DFT results

CuIr3Tm2 (Cm, No. 8) by r2SCAN meta-GGA => density 15.97 g/cm³, states at Fermi level 0.681 per eV per atom
Mn3Cu3Ca2O12 (P-1, No. 2) by r²SCAN+U => energy of formation -1.78 eV per atom
GdMnO3 (Pnma) by GGA-PBE => calculated band gap 0.10 eV [experimental value: band gap = 1.2 eV (UV-visible absorption)]
Ca(N3)2 (calcium diazide) (Fd-3m, No. 227) by HSE06 hybrid DFT => calculated band gap 5.57 eV
SrV2O6 (strontium metavanadate) (C2/m, No. 12) by r²SCAN+rVV10 => net moment 0.00 μB per atom
AcI3 (P63/m) by r2SCAN meta-GGA => density 5.84 g/cm³, energy above competing phases -304 meV/atom
Li2YGa (Pmma) by GGA-PBE => density 3.16 g/cm³, energy above competing phases 141 meV/atom, cohesive energy 2.70 eV/atom, states at Fermi level 0.94 per eV per atom
CaPbBr4 (C2/m) by r²SCAN+rVV10 => energy of formation -1.66 eV per atom